According to HSE06 hybrid DFT, the neutral Ga vacancy in MgPt<sub>2</sub>Ga (P6<sub>3</sub>/mmc) (32-atom cell, from the pure elements) (remark: doubtful: it includes the strain energy of another functional's geometry) has an energy of formation of 2.79 eV.
At the HSE06 hybrid DFT level, substitutional Co on the Pt site in Rh<sub>7</sub>Pt (Fm-3m) (1 in 4) shows a ΔE<sub>sub</sub> of -0.36 eV.
According to optPBE-vdW, substitutional Ta on the vanadium site in VW<sub>2</sub>GeSi<sub>5</sub> (I4mm) (1 in 4) has a N(E) within ~0.4 eV of E<sub>F</sub> of 0.249 states/eV per atom.
At the r²SCAN+D3(BJ) level, the (10-10) face of Ag<sub>5</sub>Cu<sub>4</sub> (P31m) (12.4 Å film) shows a N(E) within ~0.2 eV of E<sub>F</sub> of 0.276 states/eV per atom.
At the r²SCAN+D3(BJ)-ATM level, substitutional Au on the Zn site (site 2 of 3) in Cd<sub>3</sub>Zn<sub>3</sub>Se<sub>5</sub>Te (P3m1) (1 in 12) (remark: doubtful: the moment doesn't fit the electron count, so bands are partly filled on this k-mesh) shows a theoretical largest spacing between adjacent energy levels near the Fermi level of 0.910 eV and a theoretical energy separation between the highest filled and lowest empty states of 0.000 eV.
At the OFR2 level, Co<sub>12</sub>Al<sub>11</sub>CdSi<sub>6</sub> (P31m) shows a N(E) within ~0.4 eV of E<sub>F</sub> of 0.608 states/eV per atom.
At the optB88-vdW level, substitutional Br on the Te site in ScPd<sub>5</sub>Te (P4/mmm) (1 in 4) shows a N(E) within ~0.4 eV of E<sub>F</sub> of 0.475 states/eV per atom.
At the HSE06 hybrid DFT level, the neutral Nb vacancy (next to 4 S and 2 Se) in NbMoS<sub>2</sub>Se<sub>2</sub> (Imm2) (24-atom cell, from the pure elements) (remark: doubtful: it includes the strain energy of another functional's geometry) shows an energy of formation of 5.86 eV.
At the HSE06 hybrid DFT level, B substituting for C (site 1 of 2) in V8Ga2C3N3 (P-3m1) (16.7% B) shows a N(E) within ~0.4 eV of E<sub>F</sub> of 0.411 states/eV per atom.
According to HSE06 hybrid DFT, substitutional Fe on the Ru site in RuAl<sub>2</sub> (Fddd) (1 in 16) has a theoretical largest spacing between adjacent energy levels near the Fermi level of 0.626 eV and a theoretical energy separation between the highest filled and lowest empty states of 0.626 eV. In experiments on undoped RuAl2 (Fddd), the band gap is 0.3 eV (polycrystal, 95% dense, Arrhenius fit of resistivity above 500 K).
At the GGA-PBEsol level, La<sub>2</sub>VRh<sub>3</sub>As<sub>4</sub> (C222) (remark: doubtful: it relaxed to a cell whose proportions differ from the given one's by over 8%) shows a N(E) within ~0.4 eV of E<sub>F</sub> of 0.558 states/eV per atom, a spin polarisation of the electronic states near the Fermi level of 14.83 % and a highest spin moment of any atom of 1.528 μB.
According to r²SCAN+D3(BJ), Rb<sub>2</sub>AsOF<sub>5</sub> (I4mm) has an electron band mass of 0.80 mₑ.